r²SCAN predicts that C1 Hf3 Si3 Ta2 (space group P63/mcm, hexagonal) has a net magnetic moment of 0.00 μB per atom.
GGA-PBE predicts that Mo2 S4 V1 (space group C2/m, monoclinic) has a density of 5.44 g/cm³, an energy above competing phases of 61 meV/atom, a cohesive energy of 5.11 eV/atom and a states at Fermi level of 0.42 per eV per atom.
r²SCAN gives Sr2AlOsO6 (space group Fm-3m) a density of 7.04 g/cm³, an energy above competing phases of -52 meV/atom and a cohesive energy of 5.86 eV/atom.
DD-r2SCANH with spin-orbit coupling gives Ca1 La2 O6 Zr1 (space group R3, rhombohedral) a calculated band gap of 6.96 eV.
GGA-PBEsol predicts that Ni1 Si1 Ti1 (space group F-43m, cubic) (compare: structure) has a volume in PBEsol of 13.99 Å³ per atom and a formation energy in PBEsol of -0.819 eV per atom. As measured, Ni1 Si1 Ti1 (Pnma) has a volume of 13.19 Å³/atom (diffraction).
GW (G₀W₀@HSE06) predicts that AgSbO3 (space group Fd-3m) has a calculated band gap of 3.05 eV. Measurements on it find an optical gap of 2.3 eV (at room temperature, by spectroscopic ellipsometry, on a polished pressed pellet).
r²SCAN predicts that Cd5 O1 S4 (space group I-4m2, tetragonal) has a formation energy of -0.85 eV per atom.
r²SCAN gives Zr2Fe11Si6 (space group R-3m) a largest atomic moment of 2.86 μB, a magnetisation of 0.00 T, a size of the spin polarisation at Fermi level of 0.0 % and a lead of parallel spins over the best other order of -59 meV per magnetic atom.